Crystal; Space group; Case; Theory; Volume per atom [Å³ per atom]; measured
Hg3Se2Te; P3m1; -; MS-B86bl; 31.8; -
SSe2Y2; Immm, #71; -; r2SCAN meta-GGA; 27.9; -
anatase-type zirconium oxide; -; -; MS-B86bl; 14.6; ZrO2 (P21/c): volume 11.88 Å³/atom (diffraction)
SnSe2; I4/mcm; -; rMS-RPBEl; 26.1; SnSe2 (P-3m1): volume 25.64 Å³/atom (diffraction)
Al3GaN3Sb; Cm, #8; -; DFT (PBEsol); 15.7; -
CsGeSbI6; P312; at 1 GPa; LAK; 46.3; -
Cd2GeO4 (cadmium orthogermanate); I-42m, #121; -; OFR2; 16.1; Cd2GeO4 (Pnma): volume 13.54 Å³/atom (diffraction)
F5NaORb2Ti; I4mm, #107; -; r2SCAN meta-GGA; 15.2; -
AlP (aluminium phosphide); P42/mnm, #136; +1.5% biaxial strain in the (100) plane; GFN1-xTB (tight binding); 22.9; -
Bi2In2Se5; P-3m1, #164; -3% biaxial strain in the (0001) plane; rVV10; 27.7; -
AgAuInPd; I-4m2, #119; -; HSE06 hybrid DFT; 17.5; -
KSnP; R3m; -; PBEsol+D3; 28.1; -